compound	symmetry	case	functional	remark	result	expt.
Cd2Zn2SeTe3	R3m, No. 160	-	PET-OMAD-S (machine-learned potential)	without LO-TO splitting	maximum zone-center phonon frequency (no LO-TO splitting) 195 cm⁻¹	-
InAl2As2Sb	Imm2	-	PET-MAD-S 1.6 (machine-learned potential)	-	cell volume per atom 26.7 Å^3/atom	-
Sn2PbSi5	P-42m, No. 111	uniaxial strain ∥ [001]: -2.25%	HSE06	-	lowest zone-centre optic mode frequency (negative when imaginary) 60.14 cm⁻¹	-
W2CGe	R3m	-	HSE12	-	calculated bandgap energy 0.00 eV	-
Sc6YBiO12	R-3, No. 148	-	HSEsol	without LO-TO splitting	maximum zone-center phonon frequency (no LO-TO splitting) 651 cm⁻¹	-
zinc silicon nitride (ZnSiN2)	P3m1, No. 156	pressure: 6 GPa	r2SCAN0	-	calculated bandgap energy 3.24 eV	-
InGa4Bi5	I-4m2, No. 119	-	LDA (VWN)	-	density of electronic states g(E) within roughly 0.2 eV on either side of the Fermi level 0.145 states/eV per atom	-
CaLa	P4/nmm, No. 129	-	PBEsol	-	density of electronic states g(E) within roughly 0.2 eV on either side of the Fermi level 1.260 states/eV per atom; free-carrier plasma energy averaged over all directions 3.466 eV; intraband plasma frequency ω_p (E ∥ ab) 3.846 eV; Drude plasma energy ħω_p along the c axis 2.542 eV; ρ × λ (directional average) 15.19 10⁻¹⁶ Ω m²; ab-plane ρ × λ 12.54 10⁻¹⁶ Ω m²	-
YScB4	P6/mmm, No. 191	-	OFR2	-	cell volume per atom 11.0 Å^3/atom	-
vanadium digermanide (VGe2)	P6222, No. 180	-	MACE-MPA-0 (machine-learned potential)	-	ΔE_f -0.16 eV atom⁻¹	-
TlAgS	P-6m2	-	PBEsol	-	ΔE_f -0.19 eV atom⁻¹	TlAgS (phase not stated): formation enthalpy = -73.3 kJ/mol (298 K, EMF)
NaLiAl2Te4	I-4, No. 82	-	r2SCAN+D3(BJ)	-	orientationally averaged effective hole mass (harmonic average) 0.528 m_e	-
gallium(III) nitride (GaN)	P63/mmc, No. 194	-	vdW-DF3-opt1	-	calculated bandgap energy 0.93 eV	GaN (wurtzite, P63mc): band gap = 3.51 eV (2 K)
Li5BrI4	I4/mmm, No. 139	-	r²SCAN	-	volumetric mass density 3.956 g/cm³; mean nearest-neighbor separation 2.848 Å; lattice constant a 4.195 Å; unit-cell parameter c 29.68 Å; average Li-site bond length (6 nearest neighbors) 2.969 Å	-
Sn2Si2CGe3	Amm2, No. 38	pressure: 8 GPa	r²SCAN	-	cell volume per atom 19.7 Å^3/atom	-
WMoO6	R3m, No. 160	uniaxial strain ∥ [0001]: -1%	HSE06	-	calculated bandgap energy 3.43 eV	-
CaRhNiPb2	I-4m2, No. 119	-	HSE06	-	lowest zone-centre optic mode frequency (negative when imaginary) 49.08 cm⁻¹	-
Zn4S3Se	R3m, No. 160	-	Stillinger-Weber (force field)	-	cell volume per atom 20.6 Å^3/atom	-
ZrTi	P-6m2, No. 187	superlattice period 1 + 1	PBEsol	-	volumetric mass density 5.868 g/cm³; mean nearest-neighbor separation 3.002 Å; lattice constant a 3.060 Å; unit-cell parameter c 4.855 Å; mean bond length at the Ti site for 12-fold coordination 3.031 Å; mean bond length at the Zr site for 12-fold coordination 3.031 Å	-
Zr2CO	R-3m, No. 166	uniaxial strain ∥ [0001]: +1%	OFR2	-	density of electronic states g(E) within roughly 0.2 eV on either side of the Fermi level 0.303 states/eV per atom; average electron speed at the Fermi level 6.513 10⁵ m/s; E_strain 0.797 meV per atom; applied uniaxial stress (σ > 0 for tension) 2.426 GPa	-
RbNaMgO2	C2/c, No. 15	pressure: 15 GPa	r²SCAN	without LO-TO splitting	maximum zone-center phonon frequency (no LO-TO splitting) 723 cm⁻¹	-
CdHgZnSe3	Pmm2, No. 25	-	Stillinger-Weber (force field)	-	G_VRH 25.33 GPa; Young's modulus (Voigt–Reuss–Hill average) 66.11 GPa; Hill-averaged Poisson ratio 0.305; polycrystalline P-wave velocity 3.718 km/s; polycrystalline transverse sound velocity 1.970 km/s; Debye temperature derived from elastic moduli 221.0 K	-
β-HgS	F-43m	+1% uniaxial strain along [001], other dimensions held	PBEsol	-	E_strain 0.347 meV per atom; applied uniaxial stress (σ > 0 for tension) 0.693 GPa	-
WPt2Ni	Pmmm, No. 47	-	SOGGA	-	ΔE_f -0.25 eV atom⁻¹	-